compound & symmetry & system & functional & remark & result & measured \\
\hline
TaTiW2 & Pmmm, orthorhombic & - & DFT (PBEsol) & - & average volume per atom 16.1 Å³ per atom & - \\
Zr2TiNiSi4 & Pm, monoclinic & (100) plane strained biaxially by -3% & DFT (PBE) & - & d_max from Ni to its first coordination shell 2.429 Å; out-of-plane strain normal to (100) 3.159 % & - \\
CsCl-type IrAl & - & at a pressure of 1.5 GPa & DFT-LDA & - & average volume per atom 13.0 Å³ per atom & - \\
Mo4Se5S3 & Cm, monoclinic & +1% uniaxial strain parallel to [010] & r²SCAN+D3(BJ) & - & calculated smallest direct gap 1.532 eV & - \\
Ru2PdNi2Si10 & R3m, rhombohedral & - & DFT (PBEsol) & - & ΔHf -0.39 eV atom⁻¹ & - \\
BaTiO3 & Amm2 & +1.2% biaxial strain in the (001) plane & rigid-ion Morse (force field) & doubtful & strain energy per atom 3.889 meV atom⁻¹; average in-plane stress (tensile positive) 3.977 GPa & - \\
ZnSnO3 & R32 & - & HSE06@PBE & - & calculated band gap 2.83 eV & ZnSnO3 (phase not stated): band gap = 3.5 eV (1e+20 carriers per cm³) \\
Bi2MgSnO6 & P4/mmm, tetragonal & - & HSE06@PBE & - & calculated smallest direct gap 2.554 eV & - \\
AlGa5N6 & P-6m2, hexagonal & - & r²SCAN+D3(BJ) & doubtful: it includes the strain energy of another functional's geometry & ΔHf -0.25 eV atom⁻¹ & - \\
Ba2ZrSnO6 & P4/mmm, tetragonal & -0.5% uniaxial strain parallel to [100] & SevenNet-l3i5+D3(BJ) (machine-learned potential) & - & strain energy per atom 0.297 meV atom⁻¹; applied uniaxial stress (σ > 0 for tension) -1.302 GPa & - \\
Pb2SrIrO6 & Fm-3m, cubic & at a pressure of 3 GPa & DFT (PBEsol) & - & mean density of states in a window of roughly ±0.2 eV centred on EF 0.552 states/eV per atom & - \\
Y4MgZnTe8 & F-43m & at 0.5 GPa & DFT (PBE) & doubtful: the gap is so narrow that the bands may be crossed or inverted & calculated smallest direct gap 0.067 eV & - \\
MgGeSi2N4 & I-4, tetragonal & - & PET-OMat-S (machine-learned potential) & without LO-TO splitting & ω_max(Γ) 870 cm^-1 & - \\
PtFe3 & P4/mmm, tetragonal & - & DFT (PBEsol) & - & mean density of states in a window of roughly ±0.2 eV centred on EF 0.902 states/eV per atom; spin polarisation near the Fermi level -58.40 %; maximum local spin moment 2.792 Bohr magnetons & PtFe3 (Pm-3m): ordered moment = 2.7 μB (for Fe) \\
HfMo2SnS8 & C2/m, monoclinic & - & DFT (PBE) & - & average distance from the Mo site to its 6 nearest neighbors 2.435 Å & - \\
Ga4TeSeS2 & Fmm2, orthorhombic & - & DFT (r2SCAN) & - & average volume per atom 24.7 Å³ per atom & - \\
LaScO3 (lanthanum scandium oxide) & P3m1, trigonal & at a pressure of 4 GPa & DFT (PBEsol) & - & calculated smallest direct gap 3.887 eV & LaScO3 (Pnma) at ambient pressure: band gap = 6.0 eV (onset of optical conductivity) \\
Sr2NBr (strontium nitride bromide) & R-3m, rhombohedral & - & optB88-vdW & - & average volume per atom 24.5 Å³ per atom & volume = 24.37 Å³/atom (diffraction) \\
Cs2LiInCl6 & P4/mmm & - & PET-OMat-S (machine-learned potential) & - & average volume per atom 30.6 Å³ per atom & Cs2LiInCl6 (R-3m): volume = 28.02 Å³/atom (diffraction) \\
Y2GaVO7 & Cm, monoclinic & - & DFT-LDA & doubtful: it includes the strain energy of another functional's geometry & ΔHf -3.12 eV atom⁻¹ & - \\
Nb2WMo & P2/m, monoclinic & (100) in-plane biaxial strain of -3.6%, no out-of-plane cell relaxation & DFT (PBE) & - & mean density of states in a window of roughly ±0.2 eV centred on EF 0.544 states/eV per atom; mean magnitude of the group velocity on the Fermi surface 7.255 10⁵ m/s & - \\
SiGe & P3m1, trigonal & - & GFN1-xTB (tight binding) & - & average volume per atom 23.1 Å³ per atom & - \\
TiGeN2O & Cc & +0.75% shear strain between [001] and [100] & DFT (PBE) & - & calculated band gap 2.51 eV & - \\
beta-germanium(II) telluride & - & - & DFT (PBE) & - & ΔHf -0.07 eV atom⁻¹ & GeTe (R3m): formation enthalpy = -7.8 kcal/mol (298 K) \\